formula & space group & theory & atomic volume [Å³/atom] & expt. \\
\hline
L12 TiAl3 & Pm-3m & r²SCAN & 15.5 & - \\
gallium antimonide & - & PET-OMat-S (machine-learned potential) & 30.0 & - \\
ScGaN2 & Pmm2, orthorhombic & GGA-PBEsol & 10.3 & - \\
hafnium germanate & C2/m, monoclinic & r²SCAN & 12.8 & HfGeO4 (I41/a): volume 10.34 Å³/atom (diffraction) \\